First-principles data

As measured, Bi (R-3m) has a volume of 35.39 Å³/atom (diffraction). With SevenNet-l3i5 (machine-learned potential), we obtain for Bi in Im-3m a volume per atom of 32 Å³ per atom.
Calculations on Re3Ir in I4/mmm, no. 139 with DFT (PBEsol) yield a volume per atom of 14 Å³ per atom.
With DFT (PBE), we obtain for HfZrTi2O8 in P2 a volume per atom of 13 Å³ per atom.
Experimentally, unstrained AlAs (F-43m) has a volume of 22.67 Å³/atom (diffraction). Calculations on WZ AlAs (+2.4% biaxial strain in the (10-10) plane) with r2SCAN meta-GGA yield a volume per atom of 24 Å³ per atom.
Calculations on AgIn in P3m1, no. 156 (+1.6% uniaxial strain along [0001]) with SCAN yield a volume per atom of 21 Å³ per atom.
With DFT (PBEsol), we obtain for Ga3InAlN5 in Cm, no. 8 a volume per atom of 10 Å³ per atom.
With DFT (PBE), we obtain for Li2BiNbS6 in R3 a volume per atom of 21 Å³ per atom.
With DFT-LDA, we obtain for Ti3IrSi4 in Pm, no. 6 (-2% uniaxial strain along [001]) a volume per atom of 14 Å³ per atom.
As measured, LiBO2 (P21/c) has a volume of 9.26 Å³/atom (diffraction). Calculations on alpha-LiBO2 with PET-MAD-S 1.6 (machine-learned potential) yield a volume per atom of 9 Å³ per atom.
In experiments on MgCl2 (R-3m), the volume is 21.88 Å³/atom (diffraction). With DFT-LDA, we obtain for CdCl2-type MgCl2 a volume per atom of 21 Å³ per atom.
With SevenNet-0 (machine-learned potential), we obtain for MoNbRe2 in C2/m a volume per atom of 16 Å³ per atom.
With PET-OMat-S (machine-learned potential), we obtain for CrFeAlSb in P21, no. 4 (-1% uniaxial strain along [001]) a volume per atom of 15 Å³ per atom.